{"compound": "NaLiTaNbO6", "space_group": "R3", "method": "SevenNet-0 (machine-learned potential)", "volume [Å³ per atom]": 11.8}
{"compound": "GeSb2Te4", "space_group": "R-3m", "system": "lithium-for-germanium substitution (LiGe), on 1 of 4 sublattice sites", "method": "DFT (PBEsol)", "substitution energy [eV]": -1.05}
{"compound": "CdGeN2", "space_group": "R3m", "method": "SevenNet-l3i5 (machine-learned potential)", "lowest optical phonon at the zone centre (negative if imaginary) [cm⁻¹]": 89.64}
{"compound": "Nb2CSn MAX phase", "space_group": "P6_3/mmc", "system": "boron-for-carbon substitution (BC), on 1 of 8 sublattice sites", "method": "DFT (PBEsol)", "density of states within about 0.4 eV of the Fermi level [states/eV per atom]": 0.494}
{"compound": "rutile VO2", "space_group": "P42/mnm", "expt.": "formation enthalpy -713 kJ/mol, or -2.46 eV/atom (tetragonal)", "method": "DFT-LDA", "remark": "doubtful: it includes the strain energy of another functional's geometry", "formation energy [eV per atom]": -2.67}
{"compound": "In6P4SbAs", "space_group": "Cm", "method": "DFT (PBE)", "remark": "doubtful: it includes the strain energy of another functional's geometry", "formation energy [eV per atom]": -0.19}
{"compound": "TiSiC2", "space_group": "R3m", "system": "phosphorus-for-carbon substitution (PC) (next to 3 Si and 1 Ti), 12.5% P-doped", "method": "PW91", "theoretical widest gap near the Fermi level [eV]": 1.018, "theoretical gap between filled and empty levels [eV]": 0.000}
{"compound": "1T-NbSe2", "space_group": "P-3m1", "method": "rSCAN", "density of states within about 0.4 eV of the Fermi level [states/eV per atom]": 0.522}
{"compound": "Ti3Co3Si2Ge", "space_group": "P-6", "method": "DFT (PBEsol)", "density of states within about 0.4 eV of the Fermi level [states/eV per atom]": 0.747, "largest spin moment on one atom [μB]": 0.001}
{"compound": "Co4Pt2TiNiAl8", "space_group": "Imm2", "method": "r2SCAN meta-GGA", "remark": "doubtful: it includes the strain energy of another functional's geometry", "energy of mixing from Co2PtNiAl4 and Co2PtTiAl4 in the Amm2 structure [meV/atom]": 35.24}
{"compound": "WMoTe4", "space_group": "P-3m1", "system": "As substituting for Te (site 3 of 4), 1 in 24", "method": "rVV10", "substitution energy [eV]": 0.59}
{"compound": "BaSrZrO4", "space_group": "Cmcm", "method": "DFT (PBE)", "remark": "doubtful: it includes the strain energy of another functional's geometry", "energy of mixing from Sr2ZrO4 and Ba2ZrO4 in the I4/mmm structure [meV/atom]": 11.57}
{"compound": "Ag2PAs2Br", "space_group": "Pmn2_1", "method": "PET-OMat-S (machine-learned potential)", "bulk modulus [GPa]": 36}
{"compound": "ordered Hf0.5Ti0.5N", "space_group": "P4/mmm", "method": "DFT (PBE)", "density of states within about 0.2 eV of the Fermi level [states/eV per atom]": 0.411, "mean Fermi velocity [10⁵ m/s]": 7.349}
{"compound": "GeSiO4", "space_group": "Cmmm", "system": "(010) surface, 6.1 Å film", "method": "PBEsol+D3(BJ)", "ionization energy [eV]": 7.98}
{"compound": "GeSiN2O", "space_group": "P2_1", "system": "(100) face, 9.6 Å thick", "method": "DFT (PBEsol)", "ionization energy [eV]": 6.82}
{"compound": "ordered InSe0.5S0.5", "space_group": "R3m", "system": "2D sheet, number of layers: 1", "method": "HSE06@PBE", "remark": "doubtful", "ionization energy [eV]": 6.80}
{"compound": "YCoNi4", "space_group": "Cmmm", "method": "MACE-MPA-0 (machine-learned potential)", "bulk modulus [GPa]": 144}
{"compound": "HfSSe", "space_group": "P3m1", "method": "DFT (PBE)", "electron effective mass [electron masses]": 0.50}
{"compound": "half-Heusler MgCuSn", "system": "neutral antisite magnesium on the tin sublattice (MgSn), simulation box of 24 atoms", "method": "DFT (PBEsol)", "remark": "doubtful", "density of states within about 0.4 eV of the Fermi level [states/eV per atom]": 0.306}
{"compound": "CsI3", "space_group": "Pnma", "expt.": "band gap 1.79 eV (single crystal)", "method": "PW91", "theoretical band gap [eV]": 1.80}
{"compound": "Hf2ZrS6", "space_group": "C2/m", "method": "DFT-LDA", "hole mass (harmonic mean over directions) [m_e]": 0.613}
{"compound": "Ga2AlP3", "space_group": "C2/m", "system": "carbon-for-phosphorus substitution (CP) (next to 2 Al, 1 Ga and 1 P), 16.7% C-doped", "method": "DFT (PBE)", "lattice constant a [Å]": 19.56, "lattice constant b [Å]": 3.704, "lattice constant c [Å]": 6.778, "mean distance from the doped site to its 4 nearest neighbours [Å]": 2.036, "change in volume per atom [%]": -8.668}
{"compound": "Zr4CuHg", "space_group": "P4/mmm", "system": "neutral antisite zirconium on the mercury sublattice (ZrHg), 24-atom cell, chemical potentials of the pure elements", "method": "DFT (PBEsol)", "remark": "doubtful: it includes the strain energy of another functional's geometry", "formation energy [eV]": 1.02}